DFT results

1. Pd2HfAl (P63/mmc), non-spin-polarized: DFT (r2SCAN) E_f -0.82 eV atom⁻¹
2. CsAs4O6I (P6/mmm): HSE06+D3 E_f -1.34 eV atom⁻¹
3. NaErCdF6 (P3): DFT (r2SCAN) E_f -3.53 eV atom⁻¹
4. BiSiI (P3m1): r²SCAN+rVV10 E_f 0.03 eV atom⁻¹
5. Th2PtSnGe2 (Imm2), non-spin-polarized: r²SCAN+rVV10 E_f -0.81 eV atom⁻¹
6. Pb4OF6 (P42/nmc): DFT (r2SCAN) E_f -2.25 eV atom⁻¹
7. Li2Lu2Cu2P3 (R-3m): DFT (r2SCAN) E_f -1.00 eV atom⁻¹
8. potarite (PdHg) (P4/mmm): DFT (r2SCAN) E_f -0.23 eV atom⁻¹ [experiment: formation enthalpy = -11.3 kcal/mol]
9. TiCo2Ni (P4/mmm): DFT (r2SCAN) E_f -0.27 eV atom⁻¹
10. rhombohedral LaOF (R-3m): r²SCAN+rVV10 E_f -4.20 eV atom⁻¹ [experiment: formation enthalpy = -1211 kJ/mol (powder, 298 K, oxide melt drop solution calorimetry)]
11. W3MoC4 (P-6m2): DFT (r2SCAN) E_f -0.17 eV atom⁻¹
12. Pt2Pb3 (P63/mmc): DFT (r2SCAN) E_f -0.27 eV atom⁻¹